Calculated properties

Formula & Symmetry & System & Method & Remark & Result & experiment \\
\hline
orthorhombic Sc2ZrGeO7 & Cmc2_1, orthorhombic & - & DFT-PBE & - & volume 12 Å³/atom & - \\
orthorhombic CaEuAl8 & Cmmm, orthorhombic & - & AM05 & - & computed band gap 0.0 eV & - \\
monoclinic Ti2TaNbSe8 & C2/m, monoclinic & - & SevenNet-0 (machine-learned potential) & - & energy of formation -0.8 eV/atom & - \\
Tl2Te5 & I4/m & - & DFT-PBEsol & without LO-TO splitting & top optical phonon 152 cm-1 & - \\
rhombohedral In2Al2PAs3 & R3m, rhombohedral & under biaxial strain of -0.8% in the (11-20) plane & DFT (r2SCAN) & - & lattice constant a 3.806 Å; lattice constant c 37.74 Å; density 5.627 g/cm³; mean distance to the nearest neighbour 2.660 Å; shortest distance from P to its first shell of neighbours 2.527 Å; longest distance from P to its first shell of neighbours 2.789 Å & - \\
cubic MgAgN & F-43m, cubic & - & PET-OMat-S (machine-learned potential) & - & lowest optical phonon at the zone centre (negative if imaginary) 125.8 cm⁻¹ & - \\
monoclinic Ni2Cu3 & C2/m, monoclinic & under biaxial strain of -1.5% in the (001) plane & DFT (r2SCAN) & - & longest distance from Cu to its first shell of neighbours 2.541 Å; strain normal to the (001) plane 1.669 % & - \\
tetragonal Hf2SnSiO8 & I-4m2, tetragonal & - & SevenNet-0 (machine-learned potential) & - & shear modulus (Hill average) 61.55 GPa; Young's modulus (Hill average) 167.1 GPa; elastic constant C11 314.1 GPa; elastic constant C12 119.7 GPa; elastic constant C13 125.3 GPa; elastic constant C33 401.1 GPa & - \\
CsCl-type NbRu & - & - & SCAN & - & volume 16 Å³/atom & volume = 16.14 Å³/atom (diffraction) \\
cubic Li2WO4 & Fd-3m, cubic & - & DFT-PBEsol & - & volume 11 Å³/atom & Li2WO4 (C2/c): volume = 10.36 Å³/atom (diffraction) \\
rhombohedral ordered Si2.5Ge0.5C2 & R3m, rhombohedral & - & PET-OMat-S (machine-learned potential) & - & elastic constant C11 318.4 GPa; elastic constant C12 87.68 GPa; elastic constant C13 15.91 GPa; elastic constant C33 123.3 GPa; elastic constant C44 -63.10 GPa & - \\
AlB2P2As & P3m1 & - & GW (G₀W₀@PBE) & - & computed band gap 1.2 eV & - \\
trigonal PdReS2Se2 & P3m1, trigonal & - & DFT (LDA) & doubtful: it includes the strain energy of another functional's geometry & energy of formation -0.2 eV/atom & - \\
CsCl-type RbF & - & - & PBE0 & - & computed smallest direct gap 8.672 eV & RbF (NaCl structure, Fm-3m): band gap = 10.3 eV \\
tetragonal In2AlSb3 & I-4m2, tetragonal & under biaxial strain of +0.5% in the (001) plane & HSE06@PBE & - & computed smallest direct gap 0.746 eV & - \\
hexagonal PtSi & P6_3mc, hexagonal & - & DFT-PBEsol & - & volume 19 Å³/atom & PtSi (Pnma): volume = 14.95 Å³/atom (diffraction) \\
CuPt-ordered GaP0.5As0.5 & - & - & GFN1-xTB (tight binding) & - & volume 23 Å³/atom & - \\
rhombohedral ordered Mg0.4Zn0.6S & R3m, rhombohedral & under biaxial strain of +3% in the (0001) plane & PET-MAD-S 1.6+D3(BJ) (machine-learned potential) & - & energy relative to the unstrained cell 14.18 meV/atom; mean in-plane stress, positive in tension 3.630 GPa & - \\
bulk Janus 3R-MoSSe & - & - & MACE-MPA-0+D3(BJ) (machine-learned potential) & - & volume 19 Å³/atom & - \\
half-Heusler LuNiBi & F-43m, cubic & - & DFT-PBEsol & - & density 11.70 g/cm³; mean distance to the nearest neighbour 2.733 Å; lattice constant a 6.311 Å; mean distance from the Lu site to its 4 nearest neighbours 2.733 Å & a = 6.335 Å (polycrystal, powder X-ray diffraction) \\
Na2H6SnSe6 & - & two-dimensional (2D) nanosheet & DFT (r2SCAN) & - & electron affinity 3.3 eV & - \\
rhombohedral In4P2AsSb & R3m, rhombohedral & - & MACE-MPA-0+D3(BJ) (machine-learned potential) & - & volume 29 Å³/atom & - \\
cubic Ir3Si & Pm-3m, cubic & in the unit cell of Ni3Si & DFT-PBE & - & elastic constant C44 481.6 GPa; Poisson's ratio (Hill average) 0.337; longitudinal speed of sound in a polycrystal 7.762 km/s; transverse speed of sound in a polycrystal 3.849 km/s; elastic Debye temperature 582.5 K & - \\
hexagonal ordered Hf0.5Zr0.5 & P-6m2, hexagonal & under biaxial strain of -1% in the (0001) plane & DFT (LDA) & - & density of states within about 0.2 eV of the Fermi level 0.924 states/eV per atom; mean Fermi velocity 3.042 10⁵ m/s; energy relative to the unstrained cell 2.227 meV/atom; mean in-plane stress, positive in tension -1.936 GPa & - \\
Cd7ZnTe8 & P3m1 & - & DFT-PBEsol & - & volume 33 Å³/atom & - \\
trigonal B2NP & P3m1, trigonal & - & PET-OMat-S (machine-learned potential) & - & elastic constant C44 163.5 GPa & - \\
monoclinic ordered NiSi0.25Ge0.75 & Pm, monoclinic & - & AM05+SOC & - & density of states within about 0.2 eV of the Fermi level 0.283 states/eV per atom & - \\
trigonal LaScO3 & P3m1, trigonal & - & DFT-PBE & - & density 5.427 g/cm³; mean distance to the nearest neighbour 2.195 Å; lattice constant a 3.710 Å; lattice constant c 5.952 Å; mean distance from the Sc site to its 4 nearest neighbours 2.109 Å & LaScO3 (perovskite, Pnma): density = 5.786 g/cm³ (from unit-cell volume) \\
trigonal Al2NP & P3m1, trigonal & uniaxial strain ∥ [1-100]: -2.4% & DFT-PBE & doubtful: the k-mesh, or the interpolation on it, may be too coarse & lowest optical phonon at the zone centre (negative if imaginary) 147.9 cm⁻¹ & - \\
monoclinic Sc2TaNbO8 & P2, monoclinic & - & DFT-PBEsol & doubtful & hole mass (harmonic mean over directions) 2.696 m_e & - \\
tetragonal Sr2PbTi3O9 & P4/mmm, tetragonal & under biaxial strain of +0.5% in the (001) plane & DFT (r2SCAN) & - & computed band gap 2.3 eV & - \\
monoclinic NaSb & P2_1/c, monoclinic & - & PET-MAD-S 1.6+D3(BJ) (machine-learned potential) & - & volume 28 Å³/atom & volume = 29.80 Å³/atom (diffraction) \\